DFT-r2SCAN predicts that AuCu2S2 (space group I4/mmm) has a volume per atom of 17 Å3/atom. SevenNet-0 (machine-learned potential) gives cubic NaNbO<sub>3</sub> a volume per atom of 13 Å3/atom. Experiment gives NaNbO3 (Pm-3m) a volume of 12.24 Å³/atom (diffraction). DFT-HSE06 predicts that Mo has a volume per atom of 15 Å3/atom. In experiments on it, the volume is 15.59 Å³/atom (diffraction). DFT-r2SCAN gives C6 Si3 V1 W2 (space group P3m1, no. 156) a volume per atom of 11 Å3/atom. SevenNet-0 (machine-learned potential) gives Ba2 Ge4 Ni1 Pt1 Ru2 (space group P-4m2, no. 115) (2:2 superlattice) (remark: doubtful: it relaxed to a cell whose proportions differ from the given one's by over 8%) a volume per atom of 22 Å3/atom. GFN1-xTB (tight binding) predicts that As2 Ga3 In1 N1 P1 (space group Pmm2, no. 25) (1:1 superlattice) has a volume per atom of 21 Å3/atom. DFT-PBEsol predicts that Al1 Sc1 Te3 (space group Pmm2, no. 25) (2:2 superlattice) has a volume per atom of 37 Å3/atom. PET-OMat-S (machine-learned potential) predicts that Pd2Pt2SiGe (space group P3m1) (1 + 1 superlattice) has a volume per atom of 16 Å3/atom. DFT (LDA) predicts that alpha-YC<sub>2</sub> has a volume per atom of 13 Å3/atom. Experimentally, it has a volume of 13.95 Å³/atom (diffraction). PET-OMat-S (machine-learned potential) gives Au6 Cu1 In2 Pd1 (space group P3m1, no. 156) (1:1 superlattice) a volume per atom of 20 Å3/atom. EAM (force field) gives Au1 Fe2 Pd3 (space group Cmmm, no. 65) a volume per atom of 14 Å3/atom. SevenNet-l3i5 (machine-learned potential) gives Br1 Cl2 Cs1 (space group R-3m, no. 166) a volume per atom of 37 Å3/atom. SG4 gives Co1 Ir1 Ti8 (space group P4/m, no. 83) (1:1 superlattice) a volume per atom of 15 Å3/atom. DFT-HSE06 gives Cd1 O3 Si1 (space group Pm-3m, no. 221) a volume per atom of 9 Å3/atom. As measured, Cd1 O3 Si1 (P21/c) has a volume of 12.62 Å³/atom (293 K, diffraction). MACE-MPA-0 (machine-learned potential) predicts that Ga1 Hf2 Ni2 Pd2 Zn1 (space group P-4m2, no. 115) (1:1 superlattice) has a volume per atom of 15 Å3/atom. DFT-PBEsol predicts that W2CoIr (space group Pmma) (1 + 1 superlattice) has a volume per atom of 14 Å3/atom.